crystal, space group, case, measured, theory, remark, result
sodium lithium barium phosphide (NaLiBa2P2), No. 189, -, -, PET-OMat-S (machine-learned potential), -, lowest zone-center optical phonon frequency (negative if imaginary) 56.09 cm-1
TiSe, Pm-3m, -, "TiSe (phase not stated): formation enthalpy = -222 kJ/mol (298.15 K, provisional value, uncertainty 42 kJ/mol, phase homogeneity range uncertain, calorimetry)", r²SCAN, -, E_f -0.95 eV atom⁻¹
molybdenum rhenium sulfide (MoReS4), No. 187, at 1 GPa, -, GGA-PBEsol, -, D(E) averaged from about 0.2 eV below to about 0.2 eV above EF 0.529 states/eV per atom
ordered Ge0.25Si0.75, No. 115, -1% biaxial strain in the (100) plane, "Ge0.25Si0.75 (diamond-type random alloy, Fd-3m): highest zone-centre phonon = 502 cm⁻¹ (film, 300 K, Raman scattering)", PET-MAD-S 1.6 (machine-learned potential), without LO-TO splitting, highest optical phonon frequency at Γ 502 cm-1
rock-salt tin monosulfide, No. 225, -, "SnS (Pnma): bulk modulus = 38.68 GPa (polycrystal, 97% dense, ultrasonic speeds)", r²SCAN, -, K0 59 GPa
MgCoTi2O6, R3, -, -, RPBE, -, net magnetization 0.30 Bohr magnetons per atom
indium monosulfide, No. 12, +1% biaxial strain in the (001) plane, -, rev-vdW-DF2, -, directionally averaged hole effective mass (harmonic mean) 0.296 m_0
ordered SnS0.5Se0.5, No. 123, -, -, GGA-PBEsol, -, E_f -0.44 eV atom⁻¹
iron selenide, -, "2D form, -2% biaxial strain in its plane", -, GGA-PBEsol, doubtful, lowest zone-center optical phonon frequency (negative if imaginary) 147.9 cm-1
Sn4C3Ge, No. 156, -0.75% biaxial strain in the (11-20) plane, -, GGA-PBEsol, -, unit-cell edge length a 3.654 angstrom; lattice parameter c 12.59 angstrom; D_calc 6.603 g/cc; average distance from each atom to its closest neighbor 2.233 angstrom; shortest C nearest-neighbour distance 2.178 angstrom; distance from C to its farthest first-shell neighbor 2.226 angstrom
ordered W0.25Mo0.75Te2, No. 25, +2% uniaxial strain along [001], -, rev-vdW-DF2, doubtful, directionally averaged hole effective mass (harmonic mean) 1.401 m_0
Cr3GeP, P-421m, -, -, GGA-PBEsol, -, unit-cell edge length a 5.402 angstrom; lattice parameter c 4.636 angstrom; D_calc 6.373 g/cc; average distance from each atom to its closest neighbor 2.272 angstrom